- Fe2Ga3 in P-3m1, trigonal: HSE06 (remark: doubtful: it includes the strain energy of another functional's geometry) energy of formation -0.04 eV/atom
- Mg7In in P-6m2, hexagonal: r2SCAN energy of formation -0.04 eV/atom
- W2VS3Se3 in Cm, monoclinic: rev-vdW-DF2 energy of formation -0.78 eV/atom
- VMo2TaS8 in P3m1, trigonal: r2SCAN-L (remark: doubtful: it includes the strain energy of another functional's geometry) energy of formation -1.04 eV/atom
- NaScTe2 in R-3m, rhombohedral: r2SCAN energy of formation -1.42 eV/atom
- MgCo4Zn3 in P4/mmm, tetragonal: r2SCAN energy of formation 0.06 eV/atom
- Ge4Se3Te in R3m, rhombohedral: r2SCAN energy of formation 0.00 eV/atom
- TiAl3-type TaPd3: PBEsol energy of formation -0.52 eV/atom; vs measured: formation enthalpy = -144.4 kJ/mol (direct synthesis calorimetry at 1473 K)
- TiCo2NiSi4 in Pm, monoclinic: r2SCAN energy of formation -0.31 eV/atom
- W2Sn3SSe9 in P3m1, trigonal: rev-vdW-DF2 energy of formation -0.25 eV/atom
- TiMo2TaTe8 in P-6m2: rev-vdW-DF2 energy of formation -0.35 eV/atom
- Tl2MnSiS4 in I-42m, tetragonal: PBEsol energy of formation -0.54 eV/atom
- GeMn2F6 in P-31m, trigonal: PBEsol energy of formation -2.15 eV/atom
- Cr3Te4 in R-3: PET-OMat-S (machine-learned potential) energy of formation -0.10 eV/atom
- LaYGeN2O2 in P3m1, trigonal: RPA@r2SCAN energy of formation -1.88 eV/atom
- Pt2Ge in P6_3/mmc, hexagonal: vdW-DF-C09 (remark: doubtful: it includes the strain energy of another functional's geometry) energy of formation -0.19 eV/atom
- TiRhCu4 in F-43m, cubic: RPA@r2SCAN energy of formation -0.16 eV/atom
- Sr2MgS3 in P-3m1: LDA energy of formation -2.02 eV/atom
- MnSnPAs in I2_12_12_1, orthorhombic: HSE06 (remark: not the ground state; doubtful: it includes the strain energy of another functional's geometry) energy of formation -0.03 eV/atom
- Pb3Hg2Zn3S8 in P3m1, trigonal: PBEsol energy of formation -0.40 eV/atom
- VPdSi in Pnma: LDA (remark: doubtful: it includes the strain energy of another functional's geometry) energy of formation -0.54 eV/atom
- Sr4Te3 in R-3m, rhombohedral: r2SCAN energy of formation -1.70 eV/atom
- Ta2Mo5 in I4/mmm: r2SCAN+SOC energy of formation -0.16 eV/atom
- SrAu2Se2 in C2/c, monoclinic: r2SCAN (remark: doubtful: it includes the strain energy of another functional's geometry) energy of formation -0.85 eV/atom